Q: What does r2SCAN give for the (110) surface of LuZnGaO4 (P4122)?
A: The VBM depth below vacuum is 5.62 eV.

Task: estimate the r2SCAN result for a (001)-oriented tetragonal Al4SiC4 surface (I-42m, #121).
Answer: VBM depth below vacuum 4.42 eV

Q: What does r2SCAN give for a (10-1)-oriented triclinic Sc3Ge6SbTe12 surface (P-1, #2)?
A: The VBM depth below vacuum is 4.91 eV.

Task: estimate the r²SCAN+rVV10 result for a (20-1)-oriented monoclinic Li4Ca3Si2N6 surface (C2/m, #12).
Answer: VBM depth below vacuum 3.20 eV

Task: estimate the r2SCAN result for a (10-10)-oriented hexagonal Tm3CuGeS7 surface (P6_3, #173) (remark: 4f levels left out).
Answer: VBM depth below vacuum 5.86 eV

Q: What does r²SCAN+U+rVV10 give for the (100) surface of Cs2Sc2Ti3O10 (C2/c)?
A: The VBM depth below vacuum is 2.70 eV.

Task: estimate the r2SCAN result for a (111) slab of cubic lithium gallium nitride (Li3GaN2) (Ia-3, #206).
Answer: VBM depth below vacuum 3.23 eV

Task: estimate the r²SCAN+rVV10 result for a (010) slab of orthorhombic silicon monoselenide (SiSe) (Cmcm, #63).
Answer: VBM depth below vacuum 4.96 eV

Task: estimate the r2SCAN result for the (211) surface of Ca4ScSn3 (I4/mcm).
Answer: VBM depth below vacuum 3.03 eV

Task: estimate the r2SCAN result for a (110)-oriented tetragonal ZnTaReON3 surface (P-4m2, #115).
Answer: VBM depth below vacuum 3.93 eV

Task: estimate the r2SCAN result for a (0001)-oriented rhombohedral Al4Si4C7 surface (R-3m, #166).
Answer: VBM depth below vacuum 3.45 eV

Experimentally, ZrSe2 (P-3m1) has an ionisation energy of 6.12 eV (single crystal, (001) face, photoemission).
Task: estimate the r2SCAN result for a (0001) slab of trigonal zirconium diselenide (ZrSe2) (P-3m1, #164).
Answer: VBM depth below vacuum 6.00 eV

Task: estimate the r2SCAN result for a (100)-oriented monoclinic Hf2SnO5 surface (P2_1/c, #14).
Answer: VBM depth below vacuum 5.83 eV

Task: estimate the r2SCAN result for a (0001)-oriented rhombohedral BaNi4O8 surface (R-3m, #166).
Answer: VBM depth below vacuum 2.13 eV

Q: What does r2SCAN give for a (11-20)-oriented rhombohedral Ba2BiTaO6 surface (R-3, #148)?
A: The VBM depth below vacuum is 5.64 eV.

Task: estimate the r2SCAN result for a (10-1)-oriented triclinic Rb4TiO4 surface (P-1, #2).
Answer: VBM depth below vacuum 2.80 eV

Task: estimate the r2SCAN result for a (010)-oriented monoclinic LiHgGaS3 surface (Cc, #9).
Answer: VBM depth below vacuum 6.36 eV

Task: estimate the r2SCAN result for the (100) surface of MgTe (P42/mnm).
Answer: VBM depth below vacuum 6.15 eV

Q: What does r²SCAN+D4 give for a (001)-oriented monoclinic CuScI4 surface (C2/m, #12)?
A: The VBM depth below vacuum is 5.69 eV.

Q: What does r2SCAN give for a (01-12)-oriented rhombohedral Cs2KYH6 surface (R-3m, #166)?
A: The VBM depth below vacuum is 4.26 eV.

Task: estimate the r²SCAN+rVV10 result for the (001) surface of alpha-HgI2 (P42/nmc).
Answer: VBM depth below vacuum 6.30 eV

Task: estimate the r²SCAN+rVV10 result for a (010)-oriented orthorhombic silver indium sulfide surface.
Answer: VBM depth below vacuum 6.03 eV

Task: estimate the r2SCAN result for the (110) surface of Y2Pt2O7 (Fd-3m).
Answer: VBM depth below vacuum 4.27 eV

Q: What does r2SCAN give for a (110)-oriented cubic Ba2Sb7I surface (P2_13, #198)?
A: The VBM depth below vacuum is 4.13 eV.

Task: estimate the r²SCAN+rVV10 result for the (010) surface of TlO(OH) (P21/c).
Answer: VBM depth below vacuum 7.02 eV

Task: estimate the r2SCAN result for a (001) slab of tetragonal neodymium tantalate (NdTaO4) (I4_1/a, #88) (remark: 4f levels left out).
Answer: VBM depth below vacuum 7.25 eV

Task: estimate the r²SCAN+D4 result for a (0001)-oriented hexagonal ScBr2 surface (P6_3/mmc, #194).
Answer: VBM depth below vacuum 4.13 eV

Task: estimate the r²SCAN+rVV10 result for a (100)-oriented monoclinic arsenic telluride surface.
Answer: VBM depth below vacuum 4.87 eV

Task: estimate the r2SCAN result for a (100) slab of monoclinic tritin tetroxide (Sn3O4) (P2_1/c, #14).
Answer: VBM depth below vacuum 5.36 eV

Task: estimate the r2SCAN result for a (015)-oriented orthorhombic GaAlGeO5 surface (Pnma, #62).
Answer: VBM depth below vacuum 7.31 eV

Q: What does r²SCAN+rVV10 give for a (10-10)-oriented hexagonal AlSb3 surface (P6_3mc, #186)?
A: The VBM depth below vacuum is 4.91 eV.

Q: What does r²SCAN+rVV10 give for a (120)-oriented orthorhombic CaMgSnS4 surface (Pnma, #62)?
A: The VBM depth below vacuum is 6.13 eV.